RbLiTa2O6 [Amm2] was studied in PET-MAD-S 1.6 (machine-learned potential), where its cell volume per atom equals 12.8 A^3/atom.

LiAuF6 [R-3] was studied in DFT-LDA, where its cell volume per atom equals 10.6 A^3/atom.

Within GFN1-xTB (tight binding), In7P6As [Imm2] (-0.5% uniaxial strain along [001]) is found to have a cell volume per atom of 26.8 A^3/atom.

Within r2SCAN meta-GGA, GeBiSbSe4 [I-4m2, #119] is found to have a cell volume per atom of 27.0 A^3/atom.

MgSnO3 (magnesium metastannate) [C2/m, #12] was studied in GGA-PBE, where its cell volume per atom equals 12.3 A^3/atom.

Within rev-vdW-DF2, SnSb2Te4 [R-3m] (-1.6% biaxial strain in the (0001) plane) is found to have a cell volume per atom of 32.2 A^3/atom. In the lab, unstrained SnSb2Te4 (R-3m) shows a volume of 31.94 Å³/atom (diffraction).

Mg4SSe3 [R3m] was studied in GGA-PBEsol, where its cell volume per atom equals 25.2 A^3/atom.

GePN3 [Amm2, #38] was studied in r2SCAN meta-GGA, where its cell volume per atom equals 11.8 A^3/atom.

ordered PtGe0.5Si0.5 [Pmn21, #31] (at a pressure of 20 GPa) was studied in GGA-PBE, where its cell volume per atom equals 14.6 A^3/atom.

Within Tersoff (force field), ordered Ge0.625Si0.375 [Cm, #8] (uniaxial strain ∥ [100]: +1.5%) is found to have a cell volume per atom of 21.8 A^3/atom.

brannerite-type ZnV2O6 [C2/m] (-2.4% uniaxial strain along [010]) was studied in DFT-LDA, where its cell volume per atom equals 10.4 A^3/atom. As measured, unstrained ZnV2O6 (C2) has a volume of 11.07 Å³/atom (diffraction).

InGa2Al3P6 [Cm, #8] (uniaxial strain ∥ [001]: +0.8%) was studied in SevenNet-l3i5 (machine-learned potential), where its cell volume per atom equals 21.7 A^3/atom.

Within rVV10, SnO [Pmn21] is found to have a cell volume per atom of 19.7 A^3/atom. Experimentally, SnO (P4/nmm) has a volume of 18.13 Å³/atom (296 K, diffraction).

Within DFT-LDA, ordered MoSe0.5Te1.5 [P3m1, #156] is found to have a cell volume per atom of 22.6 A^3/atom.

PbSnO2 [P4/nmm, #129] ((001) biaxial strain, ε = +1.6%) was studied in PET-OMAD-S+D3(BJ) (machine-learned potential), where its cell volume per atom equals 17.6 A^3/atom.

Within PET-OMAD-S (machine-learned potential), ordered W0.5Mo0.5N [P3m1, #156] (uniaxial strain ∥ [11-20]: +3.6%) is found to have a cell volume per atom of 10.1 A^3/atom.

Hf3Ta3Al6C10 [P-3m1, #164] was studied in SevenNet-l3i5 (machine-learned potential), where its cell volume per atom equals 11.6 A^3/atom.

Within r2SCAN meta-GGA, Ni2AgSn [Fm-3m, #225] ((111) biaxial strain, ε = +1.6%) is found to have a cell volume per atom of 14.6 A^3/atom.

TaHfW2N4 [Pmm2, #25] (Pmm2 ordering, 67% unlike pairs) was studied in DFT-LDA, where its cell volume per atom equals 10.3 A^3/atom.

orthorhombic ZnSb [Pbca] was studied in DFT-LDA, where its cell volume per atom equals 22.9 A^3/atom. Experimentally, it has a volume of 24.41 Å³/atom (diffraction).

CaCdZn10 [P6/mmm, #191] was studied in r2SCAN+rVV10, where its cell volume per atom equals 16.6 A^3/atom.

Within r2SCAN meta-GGA, NbMoO4 [C2/m, #12] ((010) biaxial strain, ε = +1.2%) is found to have a cell volume per atom of 11.7 A^3/atom.

Within PET-MAD-S 1.6 (machine-learned potential), antifluorite dilithium selenide is found to have a cell volume per atom of 17.9 A^3/atom. As measured, it has a volume of 18.05 Å³/atom (diffraction).

Within MACE-MPA-0 (machine-learned potential), ordered NiGe0.5Si0.5 [P21/m, #11] ((001) biaxial strain, ε = +1.2%) is found to have a cell volume per atom of 13.0 A^3/atom.